Compound & Symmetry & Case & Functional & Result & expt. \\
\hline
O$_{9}$Ta$_{2}$Zn$_{4}$ & P-3c1 & -1% biaxial strain parallel to (0001) & r2SCAN & lattice constant a 5.132 Å; lattice constant c 14.29 Å; density 7.819 g/cm³; mean distance to the nearest neighbour 1.947 Å; shortest distance from O to its first shell of neighbours 1.893 Å; longest distance from O to its first shell of neighbours 2.293 Å & - \\
Mo$_{2}$Si$_{6}$W & C222 & -3% biaxial strain parallel to (001) & PBE & lattice constant a 4.482 Å; lattice constant b 7.756 Å; lattice constant c 6.757 Å; density 7.695 g/cm³; mean distance to the nearest neighbour 2.558 Å; shortest distance from Mo to its first shell of neighbours 2.575 Å & - \\
HfTaSi2O8 & C2/m & - & r2SCAN+D3(BJ) & lattice constant a 14.54 Å; lattice constant b 2.904 Å; lattice constant c 6.926 Å; density 6.175 g/cm³; mean distance to the nearest neighbour 1.768 Å; β of the conventional cell 91.18 ° & - \\
ordered Hf$_{0.6}$Zr$_{0.4}$N & C2/m & [001] axis strained uniaxially by -0.8% & PBE & lattice constant a 10.14 Å; lattice constant b 4.565 Å; lattice constant c 7.145 Å; density 11.09 g/cm³; mean distance to the nearest neighbour 2.252 Å; shortest distance from Hf to its first shell of neighbours 2.235 Å & - \\
MnSeTe & P2$_{1}$/c & [001] axis strained uniaxially by +1.2% & PBEsol & lattice constant a 6.101 Å; lattice constant b 6.158 Å; lattice constant c 6.311 Å; density 7.348 g/cm³; mean distance to the nearest neighbour 2.473 Å; shortest distance from Te to its first shell of neighbours 2.525 Å & - \\
ordered TiS$_{1.5}$Te$_{0.5}$ & P3m1 & +1% biaxial strain parallel to (0001) & PBE+D3(BJ) & lattice constant a 3.397 Å; lattice constant c 12.18 Å; density 4.359 g/cm³; mean distance to the nearest neighbour 2.489 Å; shortest distance from S to its first shell of neighbours 2.375 Å; longest distance from S to its first shell of neighbours 2.464 Å & - \\
ordered CsPbCl$_{1.5}$I$_{1.5}$ & P-4m2 & - & PBE & lattice constant a 6.098 Å; lattice constant c 12.25 Å; density 4.254 g/cm³; mean distance to the nearest neighbour 3.220 Å; shortest distance from I to its first shell of neighbours 3.082 Å; longest distance from I to its first shell of neighbours 3.316 Å & - \\
1T-tin(IV) selenide & - & - & PBE+D3(BJ) & lattice constant a 3.842 Å; lattice constant c 6.008 Å; density 5.983 g/cm³; mean distance to the nearest neighbour 2.731 Å; shortest distance from Se to its first shell of neighbours 2.731 Å; longest distance from Se to its first shell of neighbours 2.731 Å & a = 3.81, c = 6.14 Å (single crystal), density 6.01 g/cm³ (trigonal) \\
C$_{4}$Er$_{4}$Ni$_{13}$ & Cmmm & - & PBE & lattice constant a 11.68 Å; lattice constant b 11.94 Å; lattice constant c 3.834 Å & a = 11.694, b = 11.975, c = 3.856 Å (diffraction, on the paper's own axes) \\
ordered Na$_{0.5}$Li$_{0.5}$SbF$_{6}$ & R-3m & - & PBE & lattice constant a 5.752 Å; lattice constant c 28.97 Å; density 3.010 g/cm³; mean distance to the nearest neighbour 1.951 Å; shortest distance from Na to its first shell of neighbours 2.294 Å; longest distance from Na to its first shell of neighbours 2.294 Å & - \\
cubic perovskite calcium titanium oxide & - & at p = 2.5 GPa & PBEsol & lattice constant a 3.822 Å; density 4.044 g/cm³; mean distance to the nearest neighbour 2.069 Å & CaTiO3 (cubic perovskite, Pm-3m) at ambient pressure: a = 3.897 Å; CaTiO3 (orthorhombic perovskite, Pnma) at ambient pressure: density 4.03 g/cm³ \\
E-phase NiSiTi & - & -2% biaxial strain parallel to (001) & PBEsol & lattice constant a 5.969 Å; lattice constant b 3.554 Å; lattice constant c 7.051 Å; density 5.979 g/cm³; mean distance to the nearest neighbour 2.354 Å; shortest distance from Ni to its first shell of neighbours 2.271 Å & NiSiTi (Pnma): a = 6.139 Å (powder, Guinier X-ray diffraction, on the paper's own axes) \\